Computed values

crystal & symmetry & system & functional & remark & result & lab value \\
\hline
scandium aluminum nitride Sc6AlN7 & I4/mmm, No. 139 & - & PET-OMat-S (machine-learned potential) & - & stiffness matrix element C44 165.5 GPa; Voigt-Reuss-Hill Poisson ratio ν_VRH 0.192; isotropic aggregate VP 9.763 km/s; isotropic aggregate VS 6.028 km/s; θD^el 885.4 K & - \\
rhodium gold germanide Rh2AuGe & Fm-3m, No. 225 & on the lattice of Rh2CuGe & PBEsol+SOC & - & stiffness matrix element C44 48.29 GPa; Voigt-Reuss-Hill Poisson ratio ν_VRH 0.448; isotropic aggregate VP 5.406 km/s; isotropic aggregate VS 1.653 km/s; θD^el 239.0 K & - \\
Ru-Pt-Ni compound RuPt4Ni3 & I4/mmm, No. 139 & - & MACE-MPA-0 (machine-learned potential) & - & stiffness matrix element C44 119.8 GPa; Voigt-Reuss-Hill Poisson ratio ν_VRH 0.323; isotropic aggregate VP 4.819 km/s; isotropic aggregate VS 2.462 km/s; θD^el 342.6 K & - \\
cobalt zinc silicide Co3Zn2Si & P-3m1, No. 164 & - & PET-OMat-S (machine-learned potential) & - & stiffness matrix element C44 78.69 GPa; Voigt-Reuss-Hill Poisson ratio ν_VRH 0.300; isotropic aggregate VP 6.050 km/s; isotropic aggregate VS 3.235 km/s; θD^el 478.6 K & - \\
D022 Pd3In & - & - & PET-OMat-S (machine-learned potential) & - & stiffness matrix element C44 73.20 GPa; Voigt-Reuss-Hill Poisson ratio ν_VRH 0.357; isotropic aggregate VP 4.269 km/s; isotropic aggregate VS 2.014 km/s; θD^el 265.4 K & - \\
chromium niobium hafnium nitride Cr3NbHf2N6 & P3m1, No. 156 & - & PET-OMat-S (machine-learned potential) & - & stiffness matrix element C44 131.8 GPa; Voigt-Reuss-Hill Poisson ratio ν_VRH 0.265; isotropic aggregate VP 6.253 km/s; isotropic aggregate VS 3.538 km/s; θD^el 540.9 K & - \\
Mo-Ni-Ag compound MoNi3Ag4 & R3m, No. 160 & - & PET-OMat-S (machine-learned potential) & - & stiffness matrix element C44 40.05 GPa; Voigt-Reuss-Hill Poisson ratio ν_VRH 0.378; isotropic aggregate VP 4.316 km/s; isotropic aggregate VS 1.909 km/s; θD^el 260.9 K & - \\
ordered ZnSe0.2Te0.8 & I-4m2, No. 119 & - & Stillinger-Weber (force field) & - & stiffness matrix element C44 27.59 GPa; Voigt-Reuss-Hill Poisson ratio ν_VRH 0.324; isotropic aggregate VP 4.034 km/s; isotropic aggregate VS 2.059 km/s; θD^el 228.4 K & - \\
Ca-Li compound CaLi & Pm-3m, No. 221 & - & HSE06 & - & stiffness matrix element C44 10.75 GPa; Voigt-Reuss-Hill Poisson ratio ν_VRH 0.285; isotropic aggregate VP 4.754 km/s; isotropic aggregate VS 2.606 km/s; θD^el 271.2 K & - \\
americium arsenide AmAs & R-3m, No. 166 & - & PBEsol & not the ground state & stiffness matrix element C44 67.68 GPa; highest phonon frequency at q = 0 for the cell used in the calculation 163.7 cm-1; max. atomic spin moment ms 5.958 Bohr magnetons; Voigt-Reuss-Hill Poisson ratio ν_VRH 0.248; isotropic aggregate VP 3.394 km/s; isotropic aggregate VS 1.966 km/s & - \\
Zr-Ag compound ZrAg3 & P4/nmm, No. 129 & - & PET-MAD-S 1.6 (machine-learned potential) & - & stiffness matrix element C44 52.65 GPa; Voigt-Reuss-Hill Poisson ratio ν_VRH 0.340; isotropic aggregate VP 3.688 km/s; isotropic aggregate VS 1.816 km/s; θD^el 227.9 K & - \\
Ag1 Cu1 Mg3 Rh1 Y3 & P-6, No. 174 & - & PET-MAD-S 1.6 (machine-learned potential) & - & stiffness matrix element C44 37.47 GPa; Voigt-Reuss-Hill Poisson ratio ν_VRH 0.323; isotropic aggregate VP 4.146 km/s; isotropic aggregate VS 2.119 km/s; θD^el 252.0 K & - \\
NiAu5Ga2Bi2 & P3m1 & - & PET-OMat-S (machine-learned potential) & doubtful: it relaxed to a cell whose proportions differ from the given one's by over 8% & stiffness matrix element C44 8.15 GPa; Voigt-Reuss-Hill Poisson ratio ν_VRH 0.429; isotropic aggregate VP 2.429 km/s; isotropic aggregate VS 0.858 km/s; θD^el 103.3 K & - \\
Co-Ag-Cu compound Co3AgCu2 & P3m1, No. 156 & - & MACE-MPA-0 (machine-learned potential) & - & stiffness matrix element C44 49.51 GPa; Voigt-Reuss-Hill Poisson ratio ν_VRH 0.312; isotropic aggregate VP 4.993 km/s; isotropic aggregate VS 2.610 km/s; θD^el 373.3 K & - \\
titanium tantalum magnesium carbide Ti3TaMg2C2 & P3m1, No. 156 & - & PET-MAD-S 1.6 (machine-learned potential) & - & stiffness matrix element C44 51.89 GPa; Voigt-Reuss-Hill Poisson ratio ν_VRH 0.239; isotropic aggregate VP 6.156 km/s; isotropic aggregate VS 3.606 km/s; θD^el 480.9 K & - \\
Fe-Ni compound FeNi7 & P-6m2, No. 187 & - & PET-OMat-S (machine-learned potential) & - & stiffness matrix element C44 65.18 GPa; Voigt-Reuss-Hill Poisson ratio ν_VRH 0.301; isotropic aggregate VP 5.767 km/s; isotropic aggregate VS 3.075 km/s; θD^el 461.4 K & - \\
V-Ta compound V3Ta5 & P4/mmm, No. 123 & - & PET-OMat-S (machine-learned potential) & - & stiffness matrix element C44 20.83 GPa; Voigt-Reuss-Hill Poisson ratio ν_VRH 0.427; isotropic aggregate VP 3.993 km/s; isotropic aggregate VS 1.428 km/s; θD^el 189.7 K & - \\
RbBrF2 & R-3m & - & PBEsol & - & stiffness matrix element C44 -1.09 GPa & - \\
Zr-Fe-Ni compound Zr4FeNi & I422, No. 97 & - & PET-OMat-S (machine-learned potential) & - & stiffness matrix element C44 24.87 GPa; Voigt-Reuss-Hill Poisson ratio ν_VRH 0.406 & - \\
lanthanum aluminum tungsten oxide LaAlWO6 & P312, No. 149 & - & PET-OMat-S (machine-learned potential) & - & stiffness matrix element C44 47.59 GPa; Voigt-Reuss-Hill Poisson ratio ν_VRH 0.326; isotropic aggregate VP 5.833 km/s; isotropic aggregate VS 2.961 km/s; θD^el 418.1 K & - \\
In2B2P3Sb & R3m & - & PET-MAD-S 1.6 (machine-learned potential) & - & stiffness matrix element C44 32.87 GPa; Voigt-Reuss-Hill Poisson ratio ν_VRH 0.280; empirically predicted hardness HV 6.413 GPa; isotropic aggregate VP 5.372 km/s; isotropic aggregate VS 2.968 km/s; θD^el 362.4 K & - \\
indium gallium aluminum antimonide In2Ga2Al3Sb7 & R3m, No. 160 & - & PET-OMat-S (machine-learned potential) & - & stiffness matrix element C44 20.68 GPa; Voigt-Reuss-Hill Poisson ratio ν_VRH 0.271; empirically predicted hardness HV 3.485 GPa; isotropic aggregate VP 3.896 km/s; isotropic aggregate VS 2.184 km/s; θD^el 228.1 K & - \\
Mn-Ni compound MnNi4 & I4/m, No. 87 & - & LDA & doubtful & stiffness matrix element C44 168.5 GPa; magnetocrystalline anisotropy energy (positive for an easy axis) -0.024 meV atom⁻¹; uniaxial magnetocrystalline anisotropy constant Ku (positive for easy axis) -0.384 MJ/m³; mL (most magnetic element) 0.018 Bohr magnetons; Voigt-Reuss-Hill Poisson ratio ν_VRH 0.286; isotropic aggregate VP 6.427 km/s & - \\
As1 C2 Mn4 Si1 & P-6m2, No. 187 & - & PBEsol & not the ground state & stiffness matrix element C44 102.8 GPa; Voigt-Reuss-Hill Poisson ratio ν_VRH 0.312; isotropic aggregate VP 6.646 km/s; isotropic aggregate VS 3.475 km/s; θD^el 529.0 K & - \\
ScIn3C3 & P63/mmc & - & PET-OMat-S (machine-learned potential) & - & stiffness matrix element C44 56.39 GPa; Voigt-Reuss-Hill Poisson ratio ν_VRH 0.256; isotropic aggregate VP 5.436 km/s; isotropic aggregate VS 3.113 km/s; θD^el 410.6 K & - \\
ZnSb2O6 & P-31m & - & PBEsol & - & stiffness matrix element C44 40.06 GPa; Voigt-Reuss-Hill Poisson ratio ν_VRH 0.326; isotropic aggregate VP 5.723 km/s; isotropic aggregate VS 2.910 km/s; θD^el 427.8 K & ZnSb2O6 (tetragonal trirutile, P42/mnm): Debye temperature = 539 K (ceramic, calorimetric, heat capacity) \\
V4CrRu3 & P4/mmm & - & PET-OMat-S (machine-learned potential) & - & stiffness matrix element C44 88.84 GPa; Voigt-Reuss-Hill Poisson ratio ν_VRH 0.319; isotropic aggregate VP 6.420 km/s; isotropic aggregate VS 3.312 km/s; θD^el 466.6 K & - \\
Sc-Rh-Ni-Sn compound ScRhNiSn & F-43m, No. 216 & - & PET-OMat-S (machine-learned potential) & - & stiffness matrix element C44 65.40 GPa; Voigt-Reuss-Hill Poisson ratio ν_VRH 0.396; isotropic aggregate VP 4.652 km/s; isotropic aggregate VS 1.930 km/s; θD^el 256.9 K & - \\
Sc-Ir-Ag compound Sc3Ir2Ag3 & P-62m, No. 189 & - & SevenNet-l3i5 (machine-learned potential) & - & stiffness matrix element C44 31.50 GPa; Voigt-Reuss-Hill Poisson ratio ν_VRH 0.363; isotropic aggregate VP 4.123 km/s; isotropic aggregate VS 1.914 km/s; θD^el 240.7 K & - \\
Lu-Ti-Ir compound LuTi2Ir2 & I4/mmm, No. 139 & - & PET-OMat-S (machine-learned potential) & - & stiffness matrix element C44 29.41 GPa; Voigt-Reuss-Hill Poisson ratio ν_VRH 0.387; isotropic aggregate VP 4.158 km/s; isotropic aggregate VS 1.786 km/s; θD^el 224.8 K & - \\
lithium vanadium selenide LiVSe2 & R3m, No. 160 & - & PET-OMAD-S (machine-learned potential) & - & stiffness matrix element C44 37.32 GPa; Voigt-Reuss-Hill Poisson ratio ν_VRH 0.228; isotropic aggregate VP 4.868 km/s; isotropic aggregate VS 2.891 km/s; θD^el 375.0 K & - \\
ordered MnSe0.5Te0.5 & P3m1, No. 156 & - & HSE06 & not the ground state & stiffness matrix element C44 12.18 GPa; max. atomic spin moment ms 4.667 Bohr magnetons; Voigt-Reuss-Hill Poisson ratio ν_VRH 0.363; isotropic aggregate VP 3.787 km/s; isotropic aggregate VS 1.756 km/s; θD^el 190.3 K & - \\